First-principles data

InGaO2 (Pbca) by r²SCAN => cell volume per atom 14.9 A^3/atom
ZnAl2S4 (zinc aluminum sulfide) (I-4), (100) facet by r²SCAN => VBM depth below vacuum 6.58 eV
Be4SiN4 (Pmma) by derived from r2SCAN and from diffusion Monte Carlo on cohesion (with LDA's fixed nodes) => cohesive energy density (CED) from diffusion quantum Monte Carlo 0.737 eV/Å³
PdHf2O6 (R-3m) by r²SCAN => formation enthalpy -2.47 eV/atom
Sc6Mn3Ni7Ga2 (C2/m) by r²SCAN => D_calc 6.22 g cm⁻³, formation energy with respect to competing phases 34 meV per atom, cohesive energy Ec 4.46 eV/atom, total DOS at the Fermi energy 0.54 per eV per atom
Ge2ClF3 (P213) by HSE => computed lowest direct bandgap 5.02 eV
YMnTe3 (Cmcm) by HSE06+D3 (remark: the magnetic order is undecided) => magnetic moment per atom 0.80 Bohr magnetons per atom
LiInSe2 (lithium selenoindate) (Pna2_1) by G0W0 with the Wannier-Mott model (from r2SCAN) => lowest G₀W₀-BSE excitation energy at Q = 0 3.06 eV
CuAu2GeP2 (Pc) by r2SCAN+rVV10 => magnetic moment per atom 0.00 Bohr magnetons per atom
WFePt2 (I4/mmm) by r²SCAN => energy advantage of parallel spin alignment over the best alternative arrangement 6 meV per magnetic atom
Ag2ScSbO5 (P3) by r2SCAN+rVV10 => cell volume per atom 13.3 A^3/atom
Mg2VSe4F (Pm) by r2SCAN+rVV10 => cell volume per atom 20.3 A^3/atom
W3SiN5 (P-62m) by r²SCAN => cell volume per atom 12.4 A^3/atom
Be2P (Fm-3m) by r²SCAN => formation enthalpy 0.21 eV/atom
Lu3CuO5 (Pm) by r²SCAN => cell volume per atom 14.3 A^3/atom
RbCo3Ru4O12 (Im-3) by r²SCAN => shear elastic modulus 87 GPa, elastic modulus 232 GPa
MnIr4Ge (P-3m1) by r²SCAN => cell volume per atom 14.2 A^3/atom
MgTa2O5 (C2) by r²SCAN => cell volume per atom 11.2 A^3/atom
HfGeAs2 (Pmmn) by r2SCAN+rVV10 => cell volume per atom 18.7 A^3/atom
CaFeIn (P2/m) by r²SCAN (remark: the magnetic order is undecided) => magnetic moment per atom 0.88 Bohr magnetons per atom
BiPtTiO6 (Pna21) by r2SCAN+rVV10 => D_calc 8.53 g cm⁻³, formation energy with respect to competing phases 86 meV per atom, cohesive energy Ec 5.12 eV/atom, total DOS at the Fermi energy 0.43 per eV per atom
BeGa2GeN4 (Pc) by r²SCAN => cell volume per atom 10.2 A^3/atom
MnAl2 (I4_1/amd) by the learned potential PET-OMATPES, at its own relaxed structure and not DFT's => volume after relaxation with a machine learning potential 14.13 A^3/atom, MLFF-predicted E_form after MLFF relaxation -0.299 eV/atom, ML-potential decomposition energy (negative if stable, all structures relaxed with the same potential) -7 meV per atom
Zn2ScF7 (P-1), no spin by r²SCAN => formation enthalpy -3.23 eV/atom
CaMnAs (P4/nmm) by r²SCAN (remark: the magnetic order is undecided) => magnetic moment per atom 1.33 Bohr magnetons per atom
VO (vanadium(II) oxide) (P2_12_12) by r2SCAN+U => cell volume per atom 10.0 A^3/atom [observed: VO (Fm-3m): volume = 8.57 Å³/atom (diffraction)]
Mn23Be6 (R3m) by r²SCAN => incompressibility 81 GPa
MoMnC(110) surface (Pmn2_1) by r²SCAN => E_surf 2.32 J m⁻²
α-diiron trioxide by HSE06+D3 => formation enthalpy -1.77 eV/atom [observed: formation enthalpy = -824 kJ/mol, or -1.71 eV/atom (trigonal)]
Nb4V3Mn11(0001) surface (P-3m1) by r²SCAN => work function 3.38 eV
La2Rh3Bi2 (I2_13) by r²SCAN => formation enthalpy -0.78 eV/atom
FeInSn2 (Immm), spin polarization neglected by r²SCAN => cell volume per atom 21.6 A^3/atom